{"compound": "cubic intermetallic TaW2Ru", "space_group": "Fm-3m, No. 225", "method": "DFT-HSE06", "mean density of states in a window of roughly ±0.2 eV centred on EF [states/eV per atom]": 0.598, "mean magnitude of the group velocity on the Fermi surface [10⁵ m/s]": 4.577}
{"compound": "orthorhombic PuRu2Si2 (plutonium ruthenium silicide)", "space_group": "Fmmm, No. 69", "system": "(001)-plane biaxial strain: +3.6%", "method": "PBEsol+SOC", "remark": "not the ground state", "mean density of states in a window of roughly ±0.4 eV centred on EF [states/eV per atom]": 1.463, "maximum spin magnetic moment on a single atom [μ_B]": 4.435, "largest orbital moment magnitude on any atom [μ_B]": 2.815}
{"compound": "monoclinic HfNbCoSi2 (hafnium niobium cobalt silicide)", "space_group": "C2/m, No. 12", "system": "(010)-plane biaxial strain: -1.5%", "method": "DFT-HSE06", "mean density of states in a window of roughly ±0.2 eV centred on EF [states/eV per atom]": 0.346, "strain energy per atom [meV/atom]": 7.031, "average in-plane stress (σxx + σyy)/2 (tensile > 0) [GPa]": -5.409}
{"compound": "orthorhombic VO2 (vanadium oxide)", "space_group": "Fmm2, No. 42", "system": "lattice fixed to that of TaO2", "method": "r²SCAN+D3(BJ)", "magnetic moment [Bohr magnetons per atom]": 0.33}
{"compound": "cubic Laves phase Cr2Ti", "system": "pressure: 16 GPa", "method": "DFT-r2SCAN", "mean density of states in a window of roughly ±0.2 eV centred on EF [states/eV per atom]": 0.479}
{"compound": "tetragonal HgS2TeZn2", "space_group": "I-4m2, No. 119", "system": "pressure: 3 GPa", "method": "DD-r²SCANH", "calculated Eg^dir [eV]": 1.446}
{"compound": "monoclinic As2Se3", "space_group": "C2/m, No. 12", "method": "GLLB-SC", "conduction-band effective mass [m₀]": 0.17, "measured": "As2Se3 (phase not stated): electron mass 0.36 m_e"}
{"compound": "cubic intermetallic Cu7In", "space_group": "Fm-3m, No. 225", "method": "PET-OMAD-S (machine-learned potential)", "ΔHf [eV/atom]": 0.05}
{"compound": "monoclinic Cs2PdHg2Cl8 (cesium palladium mercury chloride)", "space_group": "C2/m, No. 12", "method": "SCAN+rVV10", "remark": "doubtful: it includes the strain energy of another functional's geometry", "ΔHf [eV/atom]": -1.27}
{"compound": "BaIn2O4", "space_group": "I4/mmm", "system": "on the lattice of SrIn2O4", "method": "SCAN", "conduction-band effective mass [m₀]": 0.31}
{"compound": "VTi3Te8", "space_group": "R-3m", "method": "rev-vdW-DF2", "volume per atom [Å3/atom]": 27.0}
{"compound": "orthorhombic Ta12RhAuSb2 (tantalum rhodium gold antimonide)", "space_group": "Pmm2, No. 25", "system": "under biaxial strain of +1.6% in the (001) plane, other dimensions fixed", "method": "r²SCAN+SOC", "calculated energy band gap [eV]": 0.00}
{"compound": "chalcopyrite AgAlTe2", "system": "(100)-plane biaxial strain: -3%", "method": "DFT-r2SCAN", "volume per atom [Å3/atom]": 29.9, "measured": "unstrained AgAlTe2 (I-42d): volume 29.31 Å³/atom (diffraction)"}
{"compound": "trigonal intermetallic La3In2Ga", "space_group": "P-3m1, No. 164", "method": "r²SCAN+rVV10", "mean density of states in a window of roughly ±0.2 eV centred on EF [states/eV per atom]": 0.448}
{"compound": "trigonal YScCu2O4 (yttrium scandium copper oxide)", "space_group": "P-3m1, No. 164", "system": "(0001)-plane biaxial strain: -3.6%", "method": "DFT-r2SCAN", "lattice strain perpendicular to the (0001) planes [%]": 2.171}
{"compound": "monoclinic As4S3Se2", "space_group": "C2/c, No. 15", "system": "-1.2% [100] uniaxial strain", "method": "r²SCAN+D3(BJ)", "volume per atom [Å3/atom]": 25.3}
{"compound": "GdKSe2", "space_group": "R-3m", "method": "DFT-PBEsol", "isotropic shear modulus μ (Hill approximation) [GPa]": 23.65, "Hill-averaged Young's modulus [GPa]": 58.71, "elastic tensor component C11 [GPa]": 76.31, "elastic tensor component C12 [GPa]": 20.60, "elastic tensor component C13 [GPa]": 22.06, "elastic tensor component C33 [GPa]": 59.68}
{"compound": "tetragonal Zr4Co3NiSi4 (zirconium cobalt nickel silicide)", "space_group": "I-42m, No. 121", "system": "(001)-plane biaxial strain: +0.5%", "method": "DFT-PBEsol", "calculated energy band gap [eV]": 0.00}
{"compound": "monoclinic In2VF6 (indium vanadium fluoride)", "space_group": "C2/m, No. 12", "system": "in the ferromagnetic phase", "method": "DFT-r2SCAN", "magnetic moment [Bohr magnetons per atom]": 0.11}
{"compound": "Cd4SeSTe2", "space_group": "Aem2", "method": "DFT-HSE06", "calculated energy band gap [eV]": 1.45}
{"compound": "MgPbZnSe3", "space_group": "P3m1", "method": "TM", "remark": "doubtful: the cell isn't fully relaxed", "calculated Eg^dir [eV]": 1.189}
{"compound": "AlB2-type B2Mo", "system": "-0.5% [1-100] uniaxial strain", "method": "v2-sregTM", "mean density of states in a window of roughly ±0.2 eV centred on EF [states/eV per atom]": 0.497, "mean magnitude of the group velocity on the Fermi surface [10⁵ m/s]": 6.438}
{"compound": "tetragonal intermetallic Au8Li", "space_group": "I4/mmm, No. 139", "method": "DFT-PBEsol", "mean density of states in a window of roughly ±0.2 eV centred on EF [states/eV per atom]": 0.275, "isotropic shear modulus μ (Hill approximation) [GPa]": 27.45, "Hill-averaged Young's modulus [GPa]": 77.74, "elastic tensor component C11 [GPa]": 198.0, "elastic tensor component C12 [GPa]": 126.8, "elastic tensor component C13 [GPa]": 142.5}
{"compound": "rhombohedral BiSe2 (bismuth selenide)", "space_group": "R-3m, No. 166", "method": "rVV10", "volume per atom [Å3/atom]": 28.7}